Calculated properties

1. ZnAs2 in Pna2_1, #33: HSEsol+SOC theoretical band gap 1.62 eV; vs expt.: ZnAs2 (P21/c): band gap = 0.92 eV
2. AgAuTi4 in P4/mmm, #123: HISS theoretical band gap 0.00 eV
3. In2ScS4Br in C2/m, #12, using the ScBi2S4Br cell parameters: HSE06 theoretical band gap 1.15 eV
4. LaAg5Ba2Se5S in Cm, #8: HSE06 theoretical band gap 1.99 eV
5. Cu2GeS2Se in Imm2, #44, -0.5% biaxial strain parallel to (001): HSE06 (remark: doubtful) theoretical band gap 0.78 eV
6. InPd3Sr2 in R-3m, #166, using the Ca2Pd3In cell parameters: HSE06 theoretical band gap 0.00 eV
7. GaPt2CaSr in Imm2, #44, biaxially strained by -1.5% in the (010) plane, cell otherwise fixed: HSEsol theoretical band gap 0.00 eV
8. InAg2BSe4 in I-4, #82: WC theoretical band gap 0.39 eV
9. K4SiGeP4 in I222, #23, +1% uniaxial deformation along [001]: PBEsol theoretical band gap 0.99 eV
10. AlCu2BSe4 in I-4, #82: HSEsol theoretical band gap 2.56 eV
11. GaAuS2 in I-42m, #121: HSE06 theoretical band gap 2.85 eV
12. AlPtPd2 in P4/mmm, #123: HSE03 theoretical band gap 0.00 eV
13. Al4Ga2N3As3 in Cm, #8, [100] axis strained by +1.6%, remaining dimensions unchanged: HISS (remark: doubtful: this method may have relaxed the cell to another structure than the given one) theoretical band gap 1.07 eV
14. ZnHgCd2Te4 in Pmm2, #25: N12 theoretical band gap 0.32 eV
15. Al2KLiS4 in I-4, #82: PBEsol theoretical band gap 3.36 eV
16. Sc2LuF9 in R-3, #148: r2SCAN theoretical band gap 5.99 eV
17. WV2HfN4 in Pmm2, #25: optB88-vdW theoretical band gap 0.00 eV
18. MnNaSb in P4/nmm, #129, -1.5% uniaxial deformation along [100]: B3LYP theoretical band gap 2.12 eV
19. InAgPdCo in Pmmm, #47, shear strain of +4.5% between the [001] and [010] directions: PBEsol (remark: doubtful: it relaxed to a cell whose proportions differ from the given one's by over 8%) theoretical band gap 0.00 eV
20. Cd3Se2Te in C2: r2SCAN theoretical band gap 0.29 eV
21. YB2 in Cmcm, #63: PBEsol theoretical band gap 0.00 eV; vs expt.: YB2 (phase not stated): band gap = 0 eV (metallic, no gap)
22. Ir3V in Pm-3m, #221: HSE12+SOC theoretical band gap 0.00 eV
23. Pt in Cmcm, #63: r2SCAN theoretical band gap 0.00 eV; vs expt.: Pt (phase not stated): band gap = 0 eV (a metal, no gap)
24. BaSr5SSe3Te2 in Cm, -2.4% uniaxial strain along [100]: HSE06 theoretical band gap 2.59 eV
25. ZnMg2O3 in Immm, #71, shear strain of +2.4% between the [010] and [100] directions: DD-RSH-CAM theoretical band gap 6.42 eV
26. AlB2N3 in I-4m2, #119, +1% biaxial strain parallel to (001): RS-DDH theoretical band gap 5.00 eV
27. V2BaO6 in Pbam, #55: LAK theoretical band gap 2.52 eV
28. beta-NaFeO2-type SnMgN2: DD-r2SCANH theoretical band gap 2.77 eV; vs expt.: SnMgN2 (alloy, Fm-3m): band gap = 2.3 eV
29. Mg6GeO8 in Fm-3m, #225, -1.5% biaxial strain parallel to (001): HSE06 theoretical band gap 6.31 eV
30. Nb2Rh2In in I4/mmm: PBEsol theoretical band gap 0.00 eV
31. AlZnBa4 in P4/mmm, #123: PBEsol theoretical band gap 0.00 eV
32. Ta2O5 in Pmmn, #59: HSE03 theoretical band gap 3.60 eV; vs expt.: Ta2O5 (phase not stated): band gap = 4.0 eV (n-type)